Crystal; Space group; Case; Method; Remark; Result; measured
trigonal ZnPt6La2; P-3m1, trigonal; -; PET-OMAD-S (machine-learned potential); -; formation energy -0.8 eV per atom; -
Ni7Cu2; P-31m; (11-20) surface, 8.5 Å film; HSE06; doubtful: it includes the strain energy of another functional's geometry; surface energy 1.3 J/m²; -
monoclinic IrTi2Ge2; C2/m, monoclinic; -; r2SCAN+SOC; -; density of states within about 0.2 eV of the Fermi level 0.559 states/eV per atom; -
orthorhombic Ni5Mg (100) surface; Cmmm, orthorhombic; 10.7 Å film; r2SCAN+rVV10; -; surface energy 2.4 J/m²; -
orthorhombic AlGa5Mn6 (010) surface; Cmmm, orthorhombic; 5.7 Å film; PBEsol; -; theoretical band gap 0.0 eV; -
IrCoGe2Si2; C2/m; -; PBEsol; -; "lattice constant a 6.771 Å; lattice constant b 3.931 Å; lattice constant c 7.064 Å; density 8.431 g/cm³; mean distance to the nearest neighbour 2.361 Å; mean distance from Co to its 8 nearest neighbours 2.361 Å"; -
tetragonal Zn5NbZr4 (110) surface; P4/mmm, tetragonal; 7.1 Å film; PBEsol; -; surface energy 1.8 J/m²; -
Sr3GeO5; P-43m; neutral Ge vacancy, 36-atom cell; PBEsol+SOC; -; "net spin moment of the cell 4 μB; largest spin moment on one atom 0.533 μB; largest orbital moment on one atom, in size 0.002 μB"; -
Ta3Nb4; I4/mmm; (110) surface, 9.3 Å film; r²SCAN; -; "mean distance to the nearest neighbour 2.760 Å; distance between the film's outermost nuclei 6.873 Å; shortest distance between two atoms 2.728 Å"; -
L12 Pd3V; -; cadmium substitutional on vanadium (Cd_V), 1 in 8; HSE06; -; "density of states within about 0.4 eV of the Fermi level 0.622 states/eV per atom; spin polarisation near the Fermi level 41.34 %; largest spin moment on one atom 2.300 μB"; -
α-PbO2-type germanium oxide; -; -; HSE06; -; "theoretical widest gap near the Fermi level 4.064 eV; theoretical gap between filled and empty levels 4.064 eV"; GeO2 (amorphous): optical gap 5.63 eV
tetragonal Pd5ScSb; P4/mmm, tetragonal; neutral scandium-on-palladium antisite (ScPd) (10-fold site), 28-atom cell; LAK; -; density of states within about 0.4 eV of the Fermi level 0.278 states/eV per atom; -
orthorhombic ordered TiPtGe0.4Si0.6; Imm2, orthorhombic; -; r2SCAN+rVV10+SOC; -; "theoretical widest gap near the Fermi level 0.959 eV; theoretical gap between filled and empty levels 0.959 eV"; -
monoclinic PbGeI4; C2/m, monoclinic; aluminum substitutional on lead (AlPb), 16.7% Al; r2SCAN+rVV10; -; "net spin moment of the cell 1 μB; largest spin moment on one atom 0.445 μB"; -
rhombohedral Al7Ag; R-3m, rhombohedral; neutral vacant aluminum site (VAl) (site 2 of 4), 32-atom cell, Ag-rich; PBEsol; -; formation energy 0.8 eV; -
Ga2IrSc; -; (110)-oriented film, about 8 Å thick (on the ordered crystal's own axes), with Mg for the outermost Sc; PBEsol; -; "mean distance to the nearest neighbour 2.509 Å; height between the outermost atoms 6.510 Å; distance from a replaced site to the nearest atom of the rest of the film 2.664 Å"; -
tetragonal Cu2AgCl4; P-42m, tetragonal; neutral vacant copper site (VCu), 28-atom cell; HSEsol; -; net spin moment of the cell 5 μB; -
orthorhombic Nb5Ta7; Cmmm, orthorhombic; titanium substitutional on niobium (TiNb) (site 3 of 3), 1 in 10; r²SCAN; -; "lattice constant a 6.614 Å; lattice constant b 19.80 Å; lattice constant c 3.301 Å; mean distance from the doped site to its 8 nearest neighbours 2.869 Å; change in volume per atom -0.212 %"; -
orthorhombic ZnBeS2 (100) surface; Pna21, orthorhombic; 6.2 Å film; r²SCAN; -; theoretical smallest direct gap 3.756 eV; -
hexagonal CuNb6As2; P-62m, hexagonal; -; r²SCAN; -; formation energy -0.3 eV per atom; -
hexagonal Pd5Ba; P6/mmm, hexagonal; lanthanum substitutional on barium (LaBa), 1 in 6; PBEsol; -; density of states within about 0.4 eV of the Fermi level 0.847 states/eV per atom; -
monoclinic Ti3Si5Ge; C2, monoclinic; -; HSE06; -; theoretical band gap 0.0 eV; -
trigonal ordered InP0.625As0.375; P3m1, trigonal; sulfur substitutional on phosphorus (SP) (site 5 of 5), 1 in 15; HSE06; -; "theoretical widest gap near the Fermi level 0.594 eV; theoretical gap between filled and empty levels 0.000 eV"; -
monoclinic ordered Sr1.5Ca1.5Sn5; C2, monoclinic; -; LAK; doubtful: it includes the strain energy of another functional's geometry; energy of mixing from Sr3Sn5 and Ca3Sn5 in the Cmcm structure 16.73 meV/atom; -
orthorhombic AlNiRhY2 (100) surface; Imm2, orthorhombic; 8.2 Å film; LDA; -; work function 3.7 eV; -
tetragonal Al3CuAs2Se2; P-4m2, tetragonal; germanium substitutional on aluminum (GeAl) (next to 2 As and 2 Se), 1 in 12; HSE06; -; "theoretical widest gap near the Fermi level 0.600 eV; theoretical gap between filled and empty levels 0.000 eV"; -
tetragonal Cu2Pt3W; P4/mmm, tetragonal; -; PET-OMAD-S (machine-learned potential); -; "shear modulus (Hill average) 87.20 GPa; Young's modulus (Hill average) 231.2 GPa; elastic constant C11 356.6 GPa; elastic constant C12 140.8 GPa; elastic constant C13 184.1 GPa; elastic constant C33 262.8 GPa"; -
PdSeO3; C2/m; -; HSE06; -; theoretical band gap 2.5 eV; PdSeO3 (P21/m): optical gap 2.71 eV (nanostructure, 2 layers, UV-vis absorption)
monoclinic Sn3HfS7Se; Cm, monoclinic; arsenic substitutional on sulfur (AsS) (site 5 of 7), 1 in 14; r²SCAN; -; "net spin moment of the cell 1 μB; largest spin moment on one atom 0.433 μB"; -
rhombohedral ordered MgSe0.5Te0.5; R-3m, rhombohedral; -; PBEsol; -; volume 23 Å³ per atom; -
Rb2TiBr4I2; C2/m; (001) surface, 12.4 Å film; SCAN+rVV10; doubtful: it includes the strain energy of another functional's geometry; surface energy 0.1 J/m²; -
hexagonal PbFrCO3F (11-20) surface; P-6m2, hexagonal; 5.4 Å film; PBEsol; -; electron affinity 1.8 eV; -